Computed values

Formula & Symmetry & System & measured & Functional & Remark & Result \\
\hline
Y3RuGa3Ge2 & P31m & - & - & optB88-vdW & - & density of states within about 0.4 eV of the Fermi level 0.361 states/eV per atom \\
Ba2AuCu3As4 & P-4m2 & neutral As vacancy (site 2 of 3), 40-atom cell & - & optB88-vdW & - & density of states within about 0.4 eV of the Fermi level 0.392 states/eV per atom \\
Pt3Al & P4/mbm & Cu substituting for Pt (site 2 of 3), 1 in 24 & - & r²SCAN+SOC & - & density of states within about 0.4 eV of the Fermi level 0.478 states/eV per atom \\
Ca4Zn3Sn & R-3m & Ga_Zn (8-fold site), 1-in-12 replacement & - & r²SCAN & - & density of states within about 0.4 eV of the Fermi level 0.522 states/eV per atom \\
TaCuAl6 & P4/mmm & V_Cu⁰, 32-atom supercell & - & r²SCAN+SOC & - & density of states within about 0.4 eV of the Fermi level 0.489 states/eV per atom \\
Y2IrAl3 & P63/mmc & - & - & MS-B86bl & - & density of states within about 0.4 eV of the Fermi level 0.519 states/eV per atom \\
RhAgP2O8 & P-1 & neutral P interstitial, 36-atom cell & - & r²SCAN & doubtful & density of states within about 0.4 eV of the Fermi level 0.286 states/eV per atom; spin polarisation near the Fermi level -24.47 %; net spin moment of the cell 0.964 μB; largest spin moment on one atom 0.385 μB \\
FrZnAs & P-6m2 & - & - & PBEsol & - & density of states within about 0.4 eV of the Fermi level 0.074 states/eV per atom \\
ZrPd6Ga & P4/mmm & Cu substituting for Pd (next to 2 Ga, 8 Pd and 2 Zr), 1 in 24 & - & r²SCAN & doubtful & density of states within about 0.4 eV of the Fermi level 0.303 states/eV per atom \\
TaNbCAs & P-3m1 & Ge_As, 1-in-8 replacement & - & PBEsol & - & density of states within about 0.4 eV of the Fermi level 0.331 states/eV per atom \\
SrLa2Cu6 & P6/mmm & - & - & AM05 & - & density of states within about 0.4 eV of the Fermi level 0.615 states/eV per atom \\
ZrTiZn4 & F-43m & - & - & r²SCAN & - & density of states within about 0.4 eV of the Fermi level 0.402 states/eV per atom; spin polarisation near the Fermi level 2.68 %; largest spin moment on one atom 1.490 μB \\
Ba3Nb2O7 & I4/mmm & - & - & PBEsol & - & density of states within about 0.4 eV of the Fermi level 0.239 states/eV per atom \\
Ag2In & I41/amd & - & - & PBEsol & - & density of states within about 0.4 eV of the Fermi level 0.288 states/eV per atom \\
W2RuCuAl4 & Pmm2 & neutral Cu vacancy, 32-atom cell & - & r²SCAN & - & density of states within about 0.4 eV of the Fermi level 0.504 states/eV per atom \\
fcc cobalt & - & - & Co (cubic close-packed (fcc), nanocrystalline, Fm-3m): ordered moment = 1.8 μB (film, 21.6 nm, for Co, 300 K, SQUID magnetometry) & WC & - & density of states within about 0.4 eV of the Fermi level 1.186 states/eV per atom; spin polarisation near the Fermi level -55.12 %; largest spin moment on one atom 1.614 μB \\
Ag3Al5 & P-4m2 & - & - & r²SCAN+SOC & - & density of states within about 0.4 eV of the Fermi level 0.351 states/eV per atom \\
TiMoS2Se2 & P3m1 & P_S (next to 3 Ti), 1-in-8 replacement & - & LDA & - & density of states within about 0.4 eV of the Fermi level 0.287 states/eV per atom \\
Ca2RuZn3 & R-3m & Na_Ca, 1-in-8 replacement & - & r²SCAN & - & density of states within about 0.4 eV of the Fermi level 0.434 states/eV per atom \\
Ta2Sn3S2Se8 & P3m1 & - & - & r²SCAN+SOC & - & density of states within about 0.4 eV of the Fermi level 0.301 states/eV per atom \\
SrPdIn4 & P21/m & - & - & SOGGA & - & density of states within about 0.4 eV of the Fermi level 0.403 states/eV per atom \\
ZrCrNi4 & F-43m & Ni_Zr⁰, 24-atom supercell & - & HSEsol & not the ground state & density of states within about 0.4 eV of the Fermi level 0.477 states/eV per atom; spin polarisation near the Fermi level -25.69 %; net spin moment of the cell 25.06 μB; largest spin moment on one atom 3.719 μB \\
PdNi3Se6 & R3 & - & - & vdW-DF & - & density of states within about 0.4 eV of the Fermi level 0.592 states/eV per atom \\
LaFeSn3 & I4mm & - & - & r²SCAN & - & density of states within about 0.4 eV of the Fermi level 0.570 states/eV per atom \\